How well do first-principles methods describe olivine-type Li2ZnI4?

Volume
- calculated, r²SCAN+rVV10: 31.01 Å³/atom
- lab: 31.79 Å³/atom (diffraction)